Calculated properties

1. delafossite CuScO₂ (R3̄m): r2SCAN mean atomic volume 12.7 Å³/atom [measured: volume = 12.75 Å³/atom (diffraction)]
2. Zn₄BeS₅ (I4̄): HSE06 theoretical smallest valence-to-conduction band separation at the same k-point 3.80 eV, mass per unit volume 3.83 g/cm3, decomposition energy ΔEd (compound minus competing phases) 12 meV atom⁻¹